HIOPb (Pnma) by r²SCAN -> enthalpy of formation -1.05 eV per atom
Fr2MgSnTe4 (Fddd) by r2SCAN+rVV10 -> enthalpy of formation -0.88 eV per atom
SbSc (P63/mmc), without spin polarization by GGA-PBE -> enthalpy of formation -0.95 eV per atom; vs measured: SbSc (Fm-3m): formation enthalpy -224 kJ/mol (298 K, direct synthesis calorimetry)
O2Si (P63/mmc), without spin polarization by r2SCAN+U -> enthalpy of formation -3.05 eV per atom; vs measured: O2Si (low-temperature quartz, P3121): formation enthalpy -911.5 kJ/mol (298 K)
Li2MgAl2Te5 (C222), no spin by r²SCAN -> enthalpy of formation -0.89 eV per atom
Br6CdSr2 (R-3m) by r²SCAN -> enthalpy of formation -1.91 eV per atom
AlF6LiNa2 (P21/c) by r²SCAN -> enthalpy of formation -3.44 eV per atom
O2Te (P-3) by r2SCAN+rVV10 -> enthalpy of formation -0.89 eV per atom; vs measured: O2Te (P41212): formation enthalpy -322.7 kJ/mol
GaRh3Se5 (Pmn21) by r2SCAN+rVV10 -> enthalpy of formation -0.56 eV per atom
InO2Tl (R-3m) by r2SCANh -> enthalpy of formation -1.32 eV per atom
Ba2BiFeO6 (R-3m) by r2SCAN+U -> enthalpy of formation -2.13 eV per atom
Ca2Ge2Mn (I41/amd) by r²SCAN -> enthalpy of formation -0.65 eV per atom
Al2Cl2CsI5 (Fdd2) by GGA-PBE -> enthalpy of formation -1.13 eV per atom
Li3N (R-3m) by r²SCAN -> enthalpy of formation -0.31 eV per atom; vs measured: Li3N (P6/mmm): formation enthalpy -164.4 kJ/mol (298 K)
S2TeTm2 (Immm) by r²SCAN -> enthalpy of formation -2.15 eV per atom
Li3MnP2 (I-42d) by r²SCAN -> enthalpy of formation -0.70 eV per atom
LaRu3Si2 (Cccm) by r²SCAN -> enthalpy of formation -0.69 eV per atom
Se5Ta3Te (Cm) by optB86b-vdW -> enthalpy of formation -0.73 eV per atom
As2Ir3P4 (P21/c) by r²SCAN -> enthalpy of formation -0.71 eV per atom
Hf2N2S (P-3m1) by r²SCAN -> enthalpy of formation -2.00 eV per atom
AsF4K (C2) by r2SCAN+rVV10 -> enthalpy of formation -2.59 eV per atom
GeK2Si (C2/c) by r²SCAN -> enthalpy of formation -0.20 eV per atom
MoO6Ra2Sr (P21) by r²SCAN -> enthalpy of formation -2.69 eV per atom
LiO2Ta (P63/mmc) by r²SCAN -> enthalpy of formation -2.59 eV per atom